DFT results

formula	symmetry	theory	result	measured
γ-CuBr	F-43m	DFT (LDA)	volume 20.8 Å³/atom	volume 23.03 Å³/atom (diffraction)
MoAg	P4/nmm	DFT-PBE	density of states within about 0.2 eV of the Fermi energy 0.855 states/eV per atom; average Fermi velocity 3.897 10⁵ m/s	-